compound	symmetry	system	theory	remark	result	lab value
TeSe	P1	+1% uniaxial strain along [100]	HSE06+D3	doubtful: the step to a band edge, which was taken from another method's bands, may not hold here	calculated min. direct gap 1.575 eV	unstrained Se0.5Te0.5 (alloy, P3121): optical gap 0.75 eV (approximate, nominal composition, optical absorption)
karrooite (magnesium dititanate)	-	+0.8% (010) biaxial strain	MS2	-	calculated min. direct gap 3.283 eV	unstrained MgTi2O5 (pseudobrookite, Cmcm): band gap 3.4 eV
C6H3I2NSe3	P-1	+3% uniaxial strain along [010], other dimensions held	HSE06+D3	doubtful: the step to a band edge, which was taken from another method's bands, may not hold here	calculated min. direct gap 1.009 eV	-
potassium lithium chromium oxide KLiCrO4	I-4	-	HSE03	-	calculated min. direct gap 4.378 eV; directionally averaged hole effective mass (harmonic mean) 5.604 m_0	-
P3Cl14Br	I4/m	-	HSE12s	-	calculated min. direct gap 2.927 eV	-
stannite-type CCdTS	-	-	DFT-r2SCAN	-	calculated min. direct gap 0.314 eV	band gap 1.41 eV
MgZn3STe3	Amm2	+2% uniaxial strain along [100], other dimensions held	DFT-PBEsol	-	calculated min. direct gap 0.457 eV	-
GaSCl	R3m	constrained to the AlSCl lattice	TASK	-	calculated min. direct gap 4.229 eV	-
molybdenum disulphide (MoS2)	P-6m2	-	B3PW91	-	calculated min. direct gap 2.569 eV; median energy of optical transitions 5.224 eV	-
scandium indium gallium nitride ScIn2GaN4	Cmmm	-	DFT-PBEsol	-	calculated min. direct gap 0.834 eV	-
Ga4TaNb3O16	C2	-3.6% uniaxial strain along [001], other dimensions held	rMS-RPBEl	-	calculated min. direct gap 3.649 eV	-
hafnium tin telluride HfSnTe4	Cmc2_1	-	r2SCAN+rVV10	-	calculated min. direct gap 0.377 eV	-
Pd4Te3SeCl8	Cm	-	SOGGA11-X	-	calculated min. direct gap 3.126 eV	-
indium gallium sulfide InGa3S4	R3m	-	HSE06+D3(BJ)	-	calculated min. direct gap 2.195 eV; directionally averaged hole effective mass (harmonic mean) 0.458 m_0	-
barium calcium tungstate (Ba2CaWO6)	C2/m	-	TASK	-	calculated min. direct gap 3.938 eV	Ba2CaWO6 (I4/m): band gap 3.6 eV (powder, diffuse reflectance)
Ca4H6BrCl	C2/m	-3% strain applied along the [010] axis	B3PW91	-	calculated min. direct gap 3.238 eV	-
lead hafnium oxide Pb2HfO4	I4/mmm	-	rSCAN	-	calculated min. direct gap 2.245 eV	-
zinc silicate-II	-	-	HSE06@PBE	-	calculated min. direct gap 4.747 eV	Zn2SiO4 (willemite, R-3): band gap 5.4 eV
barium vanadium nitride Ba3VN3	Cmcm	-	vdW-DF-cx	-	calculated min. direct gap 0.219 eV	-
SrTiF6	R-3m	on the lattice of SrCrF6	DFT (LDA)	-	calculated min. direct gap 4.456 eV	-
ZrSnPtS6	P3m1	-	DFT-HSE06	-	calculated min. direct gap 2.068 eV	-
chalcopyrite zinc silicon phosphide	-	-0.8% (110) biaxial strain	DFT-PBEsol	-	calculated min. direct gap 1.072 eV	unstrained ZnSiP2 (I-42d): smallest direct gap 3.03 eV (80 K, thermoreflection)
GeSi7	Cm	+0.8% biaxial strain in the (010) plane	GLLB-SC	-	calculated min. direct gap 1.261 eV	-
rhombohedral bismuth(III) selenide	-	+1.5% strain applied along the [1-100] axis	PBEsol+D3(BJ)	-	calculated min. direct gap 0.337 eV	unstrained Bi2Se3 (quintuple-layer structure, R-3m): band gap 0.3 eV (ARPES)
Mg2Cd3S3Se2	Imm2	-0.5% uniaxial strain along [001]	PBEsol+D3(BJ)	-	calculated min. direct gap 1.417 eV	-
HfTi2S4Se2	P-3m1	on the lattice of HfZr2S4Se2	HSE06+D3(BJ)	-	calculated min. direct gap 1.076 eV; median energy of optical transitions 3.528 eV	-
Si2HCl5	P2_1/c	+3.6% strain along [001], no Poisson relaxation	r2SCAN+D3(BJ)	-	calculated min. direct gap 5.324 eV	-
Ta2Ni2AlIn	P-4m2	-	HISS	-	calculated min. direct gap 0.341 eV	-
LaAsO3	R3m	-	mTASK	-	calculated min. direct gap 6.306 eV	-
strontium indium aluminum fluoride SrInAlF6	P312	-	DD-r2SCANH	-	calculated min. direct gap 7.050 eV	-
Pb5Se4Te	P6_3/mmc	-	DFT-HSE06	-	calculated min. direct gap 1.330 eV	-
Ba2Mg3Sb2O2	I4/mmm	on the lattice of Ba2Mn3Sb2O2	GW (G₀W₀@r2SCAN)	-	calculated min. direct gap 1.730 eV	-